DFT results

formula; space group; case; functional; mean atomic volume [Å³/atom]; expt.
SrCa₅Ge₂O₂; I4/mmm; -; PBEsol; 21.1; -
InAg₆Al; P-6m2; -; r2SCAN; 17.5; -
NbMo₃Se₈; P-6m2; -; rVV10; 21.7; -
BaAu5; F-43m; -; LDA; 20.1; BaAu5 (P6/mmm): volume = 21.23 Å³/atom (diffraction)
Hf₂Ge; I4/mcm; +0.5% [110] uniaxial strain; PBEsol; 18.8; -
LiClF₂; C2/m; -; PBEsol; 13.0; -
Al₅P₂As₃; I-4m2; biaxial ε∥ = -1%, (110) plane; PET-MAD-S 1.6 (machine-learned potential); 21.7; -
Mg₄ZnCdS₆; C2/m; -; LDA; 17.2; -
CuInAl₄O₈; F-43m; -; MACE-MPA-0 (machine-learned potential); 10.2; -
K₃HF₂; Immm; -; r2SCAN+D3(BJ)-ATM; 19.4; -
BaSrSn₂Te₄; P2/m; -; r2SCAN+SOC; 36.9; -
NaN₃; I4/mcm; -; optPBE-vdW; 12.8; -
MoCo; P4/mmm; biaxial ε∥ = +1%, (001) plane; LDA; 12.4; -
AlCl₃; R-3; at p = 6 GPa; r2SCAN+rVV10; 18.7; AlCl3 (C2/m) at ambient pressure: volume = 22.09 Å³/atom (diffraction)
InAlB₂Sb₄; Pmm2; -; PET-MAD-S 1.6 (machine-learned potential); 24.5; -
orthorhombic LaLuO₃; -; -2% [100] uniaxial strain; PBEsol; 14.3; -
K₂ScSbS₄; P2/m; -; SevenNet-0+D3(BJ) (machine-learned potential); 23.9; -
Au₇Sn; Fm-3m; -; PET-MAD-S 1.6 (machine-learned potential); 18.4; -
Au₂HgSiTe₄; I-42m; -; PBEsol+U; 30.2; -
CaCuF₄; P2₁/c; -; HSE06; 14.0; CaCuF4 (I4/mcm): volume = 12.43 Å³/atom (diffraction)
TlPbGaH₆; P3m1; -; PBEsol; 13.1; -
MgInIBrCl; Pmmm; -; r2SCAN; 30.6; -
Sc₂ZnSnO₆; R3; -; r2SCAN+D3(BJ); 11.5; -
Ca₂Sn₃PbTe₆; C2; -; LDA; 31.0; -
scheelite-type BaWO4; I41/a; -1% biaxial strain in the (001) plane; PET-MAD-S 1.6 (machine-learned potential); 16.7; -
Mg2Cd2HgSeTe4; Cm; -; PET-MAD-S 1.6+D3(BJ) (machine-learned potential); 32.7; -
CsRb₃Na₂P₂; P3m1; -; r2SCAN; 35.2; -
Ta₂Nb₂CN; P3m1; biaxial ε∥ = +2%, (11-20) plane; r2SCAN; 14.1; -
ScNiF₆; R-3; at p = 1.5 GPa; PET-OMat-S (machine-learned potential); 12.9; -
Sc3SbGa4O12; P2; -; HSE06; 12.1; -
wurtzite-derived Mg₂SbN₃; -; -; PBEsol; 13.5; -
ScGe; Cmcm; +1.6% biaxial strain in the (001) plane; r2SCAN-L; 19.4; -